Compound; Space group; Case; Theory; Remark; Result; measured
CdCN2; R-3m; -; r2SCAN+D3(BJ); without LO-TO splitting; ω_max(Γ) 2052 cm^-1; -
CsAuZnSe2; Cmme; under +3.38% shear between [001] and [100]; DFT-r2SCAN; without LO-TO splitting; ω_max(Γ) 227 cm^-1; -
tetragonal Mn3Ga; -; uniaxial strain ∥ [001]: +1%; r2SCAN+rVV10; -; magnetization M 0.50 Bohr magnetons per atom; unstrained Mn3Ga (D022, I4/mmm): saturation moment per atom 0.26 μB
CaTi2O4-type MgAl2O4; -; uniaxial strain ∥ [001]: +1%; r2SCAN+D3(BJ)-ATM; -; static k value 13.7; unstrained MgAl2O4 (spinel, Fd-3m): static permittivity 8.4 (single crystal, 100 Hz to 100 kHz)
BaTiP2S8; P-3; -; PET-OMat-S+D3(BJ) (machine-learned potential); -; frequency of the lowest Γ-point optical mode (negative values denote imaginary frequencies) 37.31 cm^-1; -
Sm6ZnCu2Al3; Cmmm; -; DFT-HSE06; doubtful: it includes the strain energy of another functional's geometry; formation energy referenced to the P4/mmm phases of Sm2ZnAl and Sm2CuAl -6.571 meV atom⁻¹; -
Cu2GaSbSe4; I-42m; -; DFT-HSE06; -; computed energy gap 0.40 eV; -
AuI; P-3m1; -; r2SCAN+D3(BJ); without LO-TO splitting; ω_max(Γ) 125 cm^-1; -
SrAuSb; P-6m2; -; BEEF-vdW; -; V/N 29.7 A^3/atom; SrAuSb (P63/mmc): volume 27.40 Å³/atom (diffraction)
W3MoS4O4; Pm; uniaxial strain ∥ [100]: -2%; r2SCAN+D3(BJ); -; "cell length a 4.993 Å; length of lattice vector b 3.003 Å; c 11.61 Å; mass density 8.013 g/cc; average nearest-neighbor distance ⟨dNN⟩ 2.130 Å; minimum distance from W to its nearest neighbors 1.978 Å"; -
La2IrTe; R-3m; -; DFT-PBEsol; -; heat of formation -1.09 eV per atom; -
AgAl; P213; -; DFT-PBEsol; without LO-TO splitting; ω_max(Γ) 281 cm^-1; -